Formula & Space group & Case & Functional & Remark & Result & measured \\
\hline
rubidium calcium magnesium arsenide (Rb2CaMgAs2) & P-4m2 & - & LAK & - & volume 32.0 A^3/atom & - \\
cadmium antimonide (CdSb2) & I4122 & -0.75% biaxial strain in the (110) plane & LDA & - & density of states N(E) averaged over approximately EF ± 0.2 eV 0.115 states/eV per atom; total energy per atom referenced to zero strain 0.855 meV atom⁻¹; average in-plane stress (σxx + σyy)/2 (tensile > 0) -0.670 GPa & - \\
gallium aluminum phosphide (GaAlP2) & P-4m2 & -1.6% biaxial strain in the (110) plane & GGA-PBEsol & - & total energy per atom referenced to zero strain 4.600 meV atom⁻¹; average in-plane stress (σxx + σyy)/2 (tensile > 0) -2.245 GPa & - \\
B1 AlN & - & at 20 GPa & HSE & - & calculated direct gap Eg,dir 8.350 eV & AlN (F-43m): smallest direct gap = 5.93 eV (film, spectroscopic ellipsometry) \\
magnesium cadmium hafnium oxide (Mg5CdHfO8) & Immm & - & r²SCAN & - & formation energy from the elements -2.77 eV/atom & - \\
molybdenum silicide (MoSi2) & P4/mmm & - & HSE & - & calculated VBM–CBM gap 0.00 eV & - \\
intermetallic Pd6CuAu2Zn3 & Cmmm & at 5 GPa & r²SCAN & - & lattice parameter a 4.084 Å; b-axis lattice constant 12.25 Å; unit-cell parameter c 6.814 Å; ρ 12.59 g/cc; average nearest-neighbor distance 2.599 Å; smallest first-neighbour distance of palladium 2.547 Å & - \\
cadmium lanthanum vanadium oxide (CdLa2VO6) & R-3 & on the lattice of MgLa2VO6 & GGA-PBEsol & without LO-TO splitting & ω_max(Γ) 793 cm-1 & - \\
ScInZnSe3 & Cmcm & +1% biaxial strain in the (010) plane & r²SCAN & - & lattice parameter a 3.978 Å; b-axis lattice constant 14.40 Å; unit-cell parameter c 10.54 Å; ρ 5.086 g/cc; average nearest-neighbor distance 2.634 Å; smallest first-neighbour distance of selenium 2.421 Å & - \\
Al6As5Sb & P-4m2 & at 1 GPa & r2SCANh & - & calculated VBM–CBM gap 1.85 eV & - \\
calcium silver telluride (CaAg2Te2) & P-3m1 & - & r²SCAN & - & harmonic average of the effective mass of holes over crystal directions 0.286 m0 & - \\
intermetallic MoAgNi2 & I4/mmm & - & TM & - & density of states N(E) averaged over approximately EF ± 0.2 eV 1.049 states/eV per atom; mean Fermi velocity ⟨vF⟩ 2.087 10⁵ m/s & - \\